Calculated properties

Formula & Space group & Case & Method & Remark & Result & lab value \\
\hline
InGa$_2$P$_3$ (indium gallium phosphide) & Imm2 & at a pressure of 8 GPa & DFT-PBEsol & - & static dielectric constant 12 & - \\
Li$_3$Na$_3$Cl$_4$I$_2$ & P2/m & -3% isotropic strain within the (100) plane & PET-MAD-S 1.6+D3(BJ) (machine-learned potential) & - & atomic volume 21 Å^3/atom & - \\
Co$_3$Ge$_2$Se$_2$ & R-3m & +2.4% strain along [0001], no Poisson relaxation & DFT-PBEsol & - & DOS within ~0.2 eV of E$_F$ 0.682 states/eV per atom; E(ε) − E(0) 5.000 meV per atom; uniaxial stress (tension positive) 4.447 GPa & - \\
Cr2ZrTiN4 & Pmm2 & +0.5% uniaxial strain along [010] & DFT-PBEsol & - & computed band gap E$_g$ 0.0 eV & - \\
PbS (lead sulfide) & - & isolated sheet & PBE0@PBE & - & computed band gap E$_g$ 2.7 eV & - \\
GaAl$_6$P$_7$ (gallium aluminum phosphide) & Cm & - & DFT-PBEsol & - & hole effective mass m$_h$* harmonically averaged over directions 0.324 m0 & - \\
trigonal BaSi$_2$ & - & -1.5% isotropic strain within the (0001) plane & DFT-PBE & - & lattice strain Δd/d$_0$ of the (0001) planes 1.045 % & - \\
forsterite (Mg$_2$SiO$_4$) & Pnma & uniaxial strain ∥ [100]: -4.5% & rigid-ion Morse (force field) & - & atomic volume 10 Å^3/atom & unstrained Mg2SiO4 (Pnma): volume = 10.31 Å³/atom (77 K, diffraction) \\
Y$_2$ScAlO$_6$ (yttrium scandium aluminum oxide) & P-6m2 & - & DFT-PBEsol & - & m$_e$* 0.88 m0 & - \\
B2 TiRu & Pm-3m & +0.8% biaxial strain in the (110) plane & DFT (LDA) & - & DOS within ~0.2 eV of E$_F$ 0.276 states/eV per atom; ⟨v$_F$⟩ 6.570 10⁵ m/s & - \\
Ni$_4$Pt$_3$Ge$_3$Si & P3m1 & +1.6% isotropic strain within the (0001) plane & DFT (LDA) & - & DOS within ~0.4 eV of E$_F$ 0.453 states/eV per atom & - \\
NbWTe₄ & #187 & +1.2% [11̄00] uniaxial strain & rev-vdW-DF2 & - & cell parameter a 3.631 Å; c-axis lattice parameter 13.84 Å; ρ 8.332 g/cm^3; average nearest-neighbor distance 2.770 Å; shortest bond length from Nb to its first coordination sphere 2.792 Å; largest Nb–ligand distance in the first coordination shell 2.801 Å & - \\
Ga & R-3m & - & DFT (LDA) & - & DOS within ~0.4 eV of E$_F$ 0.280 states/eV per atom & - \\
Fe$_2$NF & R3m & - & DFT-PBEsol & doubtful & E$_f$ -0.6 eV per atom & - \\
Ag$_2$LiScCl$_6$ (silver lithium scandium chloride) & Fm-3m & at a pressure of 4.5 GPa & DFT-r2SCAN & - & atomic volume 21 Å^3/atom & - \\
HfWO5 & Pmma & - & CHGNet 0.3.0 (machine-learned potential) & - & bulk modulus 198 GPa & - \\
ScIn$_2$AlO$_6$ (scandium indium aluminum oxide) & R3 & - & DFT-PBEsol & doubtful & hole effective mass m$_h$* harmonically averaged over directions 2.268 m0 & - \\
ScGaO$_3$ (scandium gallium oxide) & P6$_3$/mmc & uniaxial strain ∥ [0001]: +2% & DFT-PBEsol & - & cell parameter a 3.270 Å; c-axis lattice parameter 11.97 Å; ρ 4.875 g/cm^3; average nearest-neighbor distance 1.977 Å; shortest bond length from Sc to its first coordination sphere 2.140 Å; largest Sc–ligand distance in the first coordination shell 2.140 Å & - \\
NbSnS$_4$ (niobium tin sulfide) & P2/m & at a pressure of 4 GPa & DFT (LDA) & - & computed band gap E$_g$ 0.0 eV & - \\
ordered Sn$_{0.5}$Si$_{0.5}$O$_2$ & Pmmm & at a pressure of 20 GPa & GW (G₀W₀@PBE) & - & computed smallest valence-to-conduction band gap at the same k-point 4.913 eV & - \\
ordered In$_{0.75}$Ga$_{0.25}$P & Amm2 & - & GW (G₀W₀@PBE) & - & computed smallest valence-to-conduction band gap at the same k-point 1.220 eV & In0.75Ga0.25P (P63mc): band gap = 1.6 eV (nanostructure, 10 K, photoluminescence assigned to band-to-band emission) \\
ScPS$_4$ & I-4 & - & DFT-PBE & - & ρ 2.206 g/cm^3; average nearest-neighbor distance 2.137 Å; cell parameter a 6.070 Å; c-axis lattice parameter 8.343 Å; average Sc-site bond length (4 nearest neighbors) 2.503 Å & - \\
Ru$_2$Co$_2$Cu$_3$Al$_7$ intermetallic & P4mm & +2.4% isotropic strain within the (001) plane & PET-OMat-S (machine-learned potential) & - & atomic volume 13 Å^3/atom & - \\
CdHg3S3Se & Amm2 & - & Stillinger-Weber (force field) & - & bulk modulus 63 GPa & - \\